Calculated properties

Ca6MgTl (R-3m), biaxially strained by +3% in the (0001) plane by SevenNet-l3i5 (machine-learned potential) -> average volume per atom 36 Å^3/atom
antiperovskite CdCNi3 by MACE-MPA-0 (machine-learned potential) -> average volume per atom 11 Å^3/atom
WN2 (Fd-3m), uniaxially strained by +4.5% along [001] by r²SCAN -> average volume per atom 26 Å^3/atom; vs experiment: unstrained WN2 (R-3m): volume 13.18 Å³/atom (diffraction)
IrPtGeSi (Pm) by MACE-MPA-0 (machine-learned potential) -> average volume per atom 16 Å^3/atom